Simulation summary

compound; symmetry; case; expt.; functional; volume [Å³ per atom]
CdAl2O4; P-42m; -; -; LDA; 13
antifluorite Mg2Si; -; +1% biaxial strain in the (111) plane; unstrained Mg2Si (Fm-3m): volume 21.34 Å³/atom (diffraction); r2SCAN; 21
HfTeSe4; C2/m; -; -; SevenNet-l3i5+D3(BJ) (machine-learned potential); 26
Hf2Zr3TaCu2; I4mm; -; -; PET-OMat-S (machine-learned potential); 19
Ti2SSeTe2; P3m1; -2.4% biaxial strain in the (0001) plane; -; rVV10; 24
In2Ga2PAs3; Pmm2; -; -; MS-B86bl; 25
MnCo2In3; Cmmm; -; -; r2SCAN; 18
CaAlAg4; F-43m; -; -; PBEsol; 19
InTe-II; -; -; volume 29.22 Å³/atom (diffraction); r²SCAN+SOC; 30
LaAgCuZn3; P-6m2; -; -; PBEsol; 18
Y3Ni2O6; I4/mmm; -; -; r2SCAN; 12
MoNi2; C2/c; -; -; MACE-MPA-0 (machine-learned potential); 13
IrRh2Pt; I-4m2; -; -; SevenNet-0 (machine-learned potential); 15
In2Ga4AsP3BiSb; C2; -; -; r2SCAN; 26
NiSi2; Fm-3m; -; volume 13.17 Å³/atom (diffraction); PBEsol; 13
CaLaGaSi; Amm2; -; -; PET-MAD-S 1.6 (machine-learned potential); 26
PtAu; R-3m; -; -; BEEF-vdW; 17
AlNbO4; I41md; -; -; r2SCAN; 10
HfTa2Ti3N6; P-6m2; -; -; PBEsol; 10
B3N2As; I-4m2; -; -; r2SCAN; 8
Al4AsBi3; Pmm2; -; -; r2SCAN; 30
YHS2; Pmn21; -; -; HSE06+D3; 22
TiTaZn4; P4/mmm; -; -; MACE-MPA-0 (machine-learned potential); 15
KHS; P21/m; -; -; r2SCAN; 23
RbTlO2; R3m; -; -; SOGGA; 17
ordered PbSi0.5Ge1.5; Cm; at 6 GPa; -; PBEsol; 25
HfTiWC2; R3m; -; -; HSE06; 12
Ca3In3S3ICl2; Cm; -; -; LDA; 27
Ge2S3Se; P1; -; -; r²SCAN+D3(BJ); 27
ZrPtGe; F-43m; at 4.5 GPa; ZrPtGe (Pnma) at ambient pressure: volume 16.91 Å³/atom (295 K, diffraction); PBEsol; 19
ordered Si2.5Ge0.5C2; I-4; -; -; r2SCAN; 12
Ag5Ge; C2/m; -; -; BEEF-vdW; 19